Q: What does vdW-DF-C09 give for La5AgS8 (space group I-4) (+1.6% biaxial strain in the (100) plane)?
A: The computed E_g is 1.45 eV.

Task: estimate the r2SCAN result for monoclinic ordered Zr0.5Ti0.5N (space group C2/m).
Answer: mass density 6.431 g cm⁻³ and mean distance to the closest neighbouring atom 2.185 angstrom

Q: What does PBEsol give for rhombohedral InSr (space group R-3m) (starting from the R-3m structure)?
A: The bulk elastic modulus is 24 GPa.

Task: estimate the MACE-MPA-0 (machine-learned potential) result for Mn3GaVSe8 (space group R3m).
Answer: VRH shear modulus G 22.05 GPa, Young's modulus (Voigt–Reuss–Hill average) 54.74 GPa, elastic constant C11 68.97 GPa, elastic constant C12 25.03 GPa, elastic constant C13 14.38 GPa and elastic constant C33 72.14 GPa

Task: estimate the PET-OMAD-S (machine-learned potential) result for monoclinic GeSc4Se3 (space group P2/c).
Answer: average volume per atom 19.9 Å^3/atom

Q: What does r2SCAN give for 10H-ZnS (space group P63mc) (+0.75% shear strain between [11-20] and [1-100])?
A: The strain energy is 0.105 meV atom⁻¹ and the shear stress τ is 0.259 GPa.

Q: What does PBEsol give for monoclinic Al8IrRh5 (space group P2/m) (ε_biax = +1.5% in the (001) plane)?
A: The average DOS within approximately ±0.4 eV of the Fermi level is 0.433 states/eV per atom, the strain energy is 5.801 meV atom⁻¹ and the direction-averaged in-plane stress σ_ip (positive for tension) is 4.148 GPa.

Q: What does r2SCAN give for cubic Pd2SbSc (space group Fm-3m) (remark: doubtful: the cell is unstable against strain in DFT)?
A: The elastic constant C11 is 111.1 GPa, the elastic constant C12 is 140.3 GPa and the elastic constant C44 is 57.10 GPa.

Q: What does r2SCAN give for tetragonal Co5Hf4Y (space group P4/mmm) (remark: doubtful: two programs disagree under PBEsol)?
A: The refractive index at 589 nm is 3.220, the extinction coefficient k at 589 nm is 2.567, the refractive index at 193 nm is 1.513 and the extinction coefficient k at 193 nm is 2.687.

Q: What does HSE06 give for orthorhombic Co6MnRu5 (space group Cmmm) (lattice parameters set to MnFe5Co6 values)?
A: The average DOS within approximately ±0.4 eV of the Fermi level is 0.614 states/eV per atom, the electron spin polarization in an energy window around E_F is 3.88 % and the maximum spin magnetic moment on a single atom is 3.521 Bohr magnetons.

Task: estimate the PET-OMAD-S (machine-learned potential) result for triclinic CsGeS5Ta (space group P-1) (ε_biax = +3.6% in the (001) plane).
Answer: average volume per atom 27.2 Å^3/atom

Task: estimate the LDA result for monoclinic Pt2Se6Sn (space group C2/m) (-0.5% [010] uniaxial strain).
Answer: reciprocal of the direction-averaged inverse hole effective mass 0.418 m₀

Q: What does r2SCAN give for tetragonal AgBaFSe (space group P4/nmm)?
A: The computed minimum direct energy gap is 1.739 eV.

Task: estimate the LDA result for orthorhombic IrMnNiV (space group Pmmm).
Answer: heat of formation -0.31 eV atom⁻¹

Q: What does EAM (force field) give for tetragonal AlMo2TaW2 (space group I4/mmm) (remark: without LO-TO splitting)?
A: The highest optical phonon frequency at Γ is 295 cm-1.

Q: What does LDA give for tetragonal Pt5Zn (space group P4/mmm)?
A: The computed E_g is 0.00 eV.

Q: What does LDA give for C18H12N2Se2 (space group P-1) (at 6 GPa)?
A: The average DOS within approximately ±0.4 eV of the Fermi level is 0.056 states/eV per atom.

Q: What does MACE-MPA-0 (machine-learned potential) give for rhombohedral CaGeIn2O6 (space group R-3) (R-3 ordered phase, 40% dissimilar pairs)?
A: The average volume per atom is 13.9 Å^3/atom.

Task: estimate the HSE06 result for B20 CoSi (-1% [111] uniaxial strain).
Answer: strain energy 1.192 meV atom⁻¹ and uniaxial stress (+ tensile, − compressive) -3.091 GPa

Q: What does PBEsol give for cubic Pt7Sn (space group Fm-3m)?
A: The heat of formation is -0.19 eV atom⁻¹.

Q: What does DD-r²SCANH give for modified spinel O4SiZn2?
A: The computed E_g is 5.33 eV.
Measurements on O4SiZn2 (willemite, R-3) find a band gap of 5.4 eV.

Q: What does rigid-ion Morse (force field) give for Zr3TiO8 (space group P-43m) (+2.4% biaxial strain in the (001) plane)?
A: The strain energy is 21.13 meV atom⁻¹ and the direction-averaged in-plane stress σ_ip (positive for tension) is 12.06 GPa.

Q: What does PET-OMat-S (machine-learned potential) give for TiWMoCo (space group Imm2) (+1% uniaxial strain along [010])?
A: The strain energy is 0.764 meV atom⁻¹ and the uniaxial stress (+ tensile, − compressive) is 1.696 GPa.

Task: estimate the HSE06 result for orthorhombic BeHg2SSe2 (space group Cmc21).
Answer: computed minimum direct energy gap 1.306 eV and reciprocal of the direction-averaged inverse hole effective mass 0.249 m₀

Task: estimate the PBEsol result for trigonal Ba2O9PbSrZr2 (space group P-3m1).
Answer: computed minimum direct energy gap 3.281 eV

Task: estimate the r²SCAN+SOC result for tetragonal InMnPt6 (space group P4/mmm) (under +5.4% shear between [110] and [001]).
Answer: computed E_g 0.00 eV

Task: estimate the OFR2 result for Ce2CN2O2 (space group P-3m1).
Answer: average DOS within approximately ±0.2 eV of the Fermi level 0.607 states/eV per atom, electron spin polarization in an energy window around E_F 99.54 % and maximum spin magnetic moment on a single atom 0.878 Bohr magnetons

Task: estimate the r2SCAN result for cubic Hg3Sb4Sc2 (space group P-43m) (+3.6% strain along [110], no Poisson relaxation).
Answer: electron band mass 0.10 m₀

Task: estimate the r2SCAN result for orthorhombic HfMg3Ni6Ti2 (space group Cmmm).
Answer: average volume per atom 14.3 Å^3/atom

Q: What does r2SCAN give for NbPd (space group P4/nmm)?
A: The average DOS within approximately ±0.2 eV of the Fermi level is 0.751 states/eV per atom, the average Fermi velocity is 3.777 10⁵ m/s, the elastic constant C11 is 221.5 GPa, the elastic constant C12 is 232.8 GPa, the elastic constant C13 is 148.8 GPa and the elastic constant C33 is 278.3 GPa.

Task: estimate the HSE06 result for monoclinic KOTl (space group C2/m) (-0.8% [100] uniaxial strain).
Answer: lattice parameter a 12.95 angstrom, unit-cell parameter b 3.646 angstrom, c-axis length 6.326 angstrom, mass density 6.025 g cm⁻³, mean distance to the closest neighbouring atom 2.448 angstrom and shortest bond length from O to its first coordination sphere 2.327 angstrom
In experiments on KOTl (C2/m), a = 12.91, b = 3.625, c = 6.283 Å (on the paper's own axes).

Q: What does PBEsol give for monoclinic H8NC3Cl (space group P21/c) (+2.4% strain along [010], no Poisson relaxation)?
A: The low-frequency dielectric constant is 4.2.